First-principles data

CaPd2Au4 intermetallic (I4/mmm, No. 139), Cd_Au defect, 1 out of 16 by PET-MAD-S 1.6 (machine-learned potential) -> substitution energy -0.4 eV
SrPd4In intermetallic (F-43m, No. 216) by r2SCAN -> lattice constant a 7.674 Å
Zr5Rh2Pt intermetallic (Fmmm, No. 69), neutral V_Rh defect, 32-site supercell by r2SCAN+SOC -> density of states within about 0.4 eV of the Fermi level 1.007 states/eV per atom
Ni4GeSi3 (Cmc21) by MACE-MPA-0 (machine-learned potential) -> shear modulus (Hill average) 70.38 GPa, Young's modulus (Hill average) 183.6 GPa, Poisson's ratio (Hill average) 0.304
Ag2GeSTe2(010) slab (Cmc21, No. 36), 10.9 Å thick film by TM -> calculated smallest direct gap 0.629 eV
Mg3Ga2SnO8 (Cm), neutral Ga vacancy (site 2 of 2), 28-atom cell, from the pure elements by r2SCAN+D3(BJ)-ATM -> formation energy 9.6 eV
MgCu2Zn4 intermetallic (R-3m, No. 166), (10-11) slab, 10.8 Å thick film by r2SCAN+rVV10 (remark: doubtful: the cells may differ in a second way, such as a distortion that only some of them made, so their differences needn't come from the stated change) -> surface energy 1.2 J/m²
Ag2PdSn intermetallic (P-6m2, No. 187), (11-20) slab, 9.0 Å thick film by HSE06 -> calculated band gap 0.0 eV
palladium aluminum germanide Pd7AlGe2 (I4/mmm, No. 139), (100) slab, 4.0 Å thick film by HSE06 (remark: doubtful: it includes the strain energy of another functional's geometry) -> surface energy 1.3 J/m²
YPt5Al2 intermetallic (I4/mmm, No. 139), (100) slab, 4.1 Å thick film by PBEsol (remark: doubtful) -> density of states within about 0.2 eV of the Fermi level 0.490 states/eV per atom
MgZn3SSe3(11-20) slab (P3m1, No. 156), 9.9 Å thick film by r2SCAN+SOC (remark: doubtful: it includes the strain energy of another functional's geometry) -> surface energy 0.4 J/m²
InAl3N2P2 (P3m1), Ga substituting for Al (site 2 of 3), 1 in 12 by LDA -> density of states within about 0.4 eV of the Fermi level 0.105 states/eV per atom
Zr2InGa2 intermetallic (P4/mbm, No. 127), Si_Ga defect, with 25% silicon by PBEsol -> density of states within about 0.4 eV of the Fermi level 0.583 states/eV per atom
RbMgSbBr6 (P312, No. 149) by PBEsol -> volume 36 Å³ per atom
Fe3O4 (I41/amd), Re substituting for Fe (6-fold site), 1 in 12 by BLYP (remark: doubtful) -> density of states within about 0.4 eV of the Fermi level 0.749 states/eV per atom, spin polarisation near the Fermi level -64.68 %, net spin moment of the cell 46.99 μB, largest spin moment on one atom 3.889 μB
Li2SnI4 (P-1) by HSE06 -> calculated widest gap near the Fermi level 2.517 eV, calculated gap between filled and empty levels 2.517 eV
NaLuPo2(11-20) slab (R-3m, No. 166), 8.8 Å thick film by optPBE-vdW -> ionization potential 4.8 eV
titanium vanadium aluminum carbide Ti5VAlC3 (R3m, No. 160) by r2SCAN -> density of states within about 0.4 eV of the Fermi level 0.510 states/eV per atom, spin polarisation near the Fermi level 20.31 %
potassium barium bismuth oxide KBa2BiO (P4/mmm, No. 123), neutral V_Bi defect, 40-site supercell by r2SCAN (remark: doubtful) -> net spin moment of the cell 0.250 μB, largest spin moment on one atom 0.004 μB
Cu2InGaS4 (I-42m), Ag substituting for Cu, 1 in 8 by PBEsol -> calculated widest gap near the Fermi level 0.232 eV, calculated gap between filled and empty levels 0.232 eV
Y6SbTe3S2(010) slab (C2/m, No. 12), 12.3 Å thick film by r2SCAN -> mean distance to the nearest neighbour 2.874 Å, distance between the film's outermost nuclei 10.87 Å, shortest distance between two atoms 2.748 Å
Au9AgIn2 intermetallic (P4/mmm, No. 123), Co_Au defect (site 2 of 4), 1 out of 18 by PBEsol -> substitution energy 0.7 eV
Ti2NiAl3 (P63/mmc), (10-10) surface, 4.4 Å film by PBEsol -> work function 4.1 eV
SrCa3Zn8 intermetallic (P3m1, No. 156), neutral V_Zn defect (site 4 of 4), 36-atom supercell, referenced to the pure elements by HSE06 (remark: doubtful: it includes the strain energy of another functional's geometry) -> formation energy 1.0 eV
Sc3Te4 (Cmmm), Zr substituting for Sc (site 1 of 2), 1 in 12 by r2SCAN -> substitution energy 1.1 eV
thallium(I) chloride (Fm-3m, No. 225) by HSE06 -> lattice constant a 6.512 Å, density 5.768 g/cm³, mean distance to the nearest neighbour 3.256 Å, shortest distance between two atoms 3.256 Å [experiment: density 6.37 g/cm³ (NaCl structure); TlCl (Fm-3m): a = 6.3 Å (film)]
Ru6CuRhAl16 intermetallic (C2/m, No. 12) by MS-PBEl (remark: doubtful: it includes the strain energy of another functional's geometry) -> energy of mixing from Ru3CuAl8 and Ru3RhAl8 in the Immm structure -4.736 meV/atom
ZrAuZn2 intermetallic, (110) film, ≈9 Å thick, Zn → Cd substitution at the outermost Zn sites by r2SCAN -> work function 3.9 eV
Ga2Al3As4Sb (Imm2, No. 44), neutral H_i defect, 30-atom supercell, referenced to the pure elements by SCAN+rVV10 (remark: doubtful: it includes the strain energy of another functional's geometry) -> formation energy 1.9 eV
PdAuAg4 intermetallic (C2/m, No. 12), (100) slab, 8.5 Å thick film by r2SCAN+SOC -> work function 4.1 eV
CaScCu2Ge2 (P-3m1) by r2SCAN+SOC -> density of states within about 0.4 eV of the Fermi level 0.345 states/eV per atom
AgZnGa intermetallic (I4mm, No. 107), (100) slab, 12.1 Å thick film by HSE06 -> work function 4.0 eV